[r2SCAN+D3(BJ)] C9H4Cl3IO (P-1), at a pressure of 1.5 GPa: computed band gap = 3.5 eV
[DFT-HSE06] IrHgTe4 (P2/m): density of states within about 0.2 eV of the Fermi level = 0.336 states/eV per atom
[rev-vdW-DF2] TaW3Se8 (P-6m2), -2% strain applied along the [11-20] axis: volume = 21 Å³ per atom
[r2SCAN+D3(BJ)-ATM] C4H20Cl6Ir2O6 (P-1), +1.6% biaxial strain in the (001) plane, other dimensions held (remark: doubtful): mean electron mass = 4.14 electron masses
[DFT-PBEsol] Y2CuGe6 (Amm2): density of states within about 0.2 eV of the Fermi level = 0.222 states/eV per atom
[DFT-r2SCAN] MoNi3Ge2Si2 (Amm2): energy of formation = -0.1 eV per atom
[DFT-r2SCAN] Sc2AgCu2 (I4/mmm): elastic constant C33 = 125.8 GPa, elastic constant C44 = 47.66 GPa, Poisson's ratio (Hill average) = 0.329, longitudinal speed of sound in a polycrystal = 4.864 km/s, transverse speed of sound in a polycrystal = 2.453 km/s, elastic Debye temperature = 319.1 K
[DFT (LDA)] C4H4O2 (P2_1), at a pressure of 0.5 GPa (remark: doubtful): hole mass (harmonic mean over directions) = 2.701 m_e
[DFT (LDA)] delafossite AgGaO2 (R-3m): volume = 11 Å³ per atom [measured: AgGaO2 (Pna21): volume 13.59 Å³/atom (293 K, diffraction)]
[DFT-PBEsol] Sc3SbIn2F14 (Imm2): volume = 15 Å³ per atom
[SevenNet-0 (machine-learned potential)] BeLi2F4 (I-42m): volume = 11 Å³ per atom [measured: BeLi2F4 (R-3): volume 10.82 Å³/atom (diffraction)]
[MACE-MPA-0+D3(BJ) (machine-learned potential)] Ba2GaNbO6 (Fm-3m) (remark: without LO-TO splitting): top optical phonon = 754 cm⁻¹
[MACE-MPA-0 (machine-learned potential)] AgCa2GaTe4 (I-42m): energy of formation = -0.8 eV per atom
[DFT (LDA)] RuCo2NiAl2 (P3m1), at a pressure of 2.5 GPa: computed band gap = 0.0 eV
[DFT-r2SCAN] Pt7In3 (C2/m), -0.8% strain applied along the [010] axis: lattice constant a = 14.63 Å, lattice constant b = 4.049 Å, lattice constant c = 5.738 Å, density = 17.18 g/cm³, mean distance to the nearest neighbour = 2.795 Å, shortest distance from In to its first shell of neighbours = 2.769 Å
[AM05] VCd12 (Im-3): net moment = 0.2 μB per atom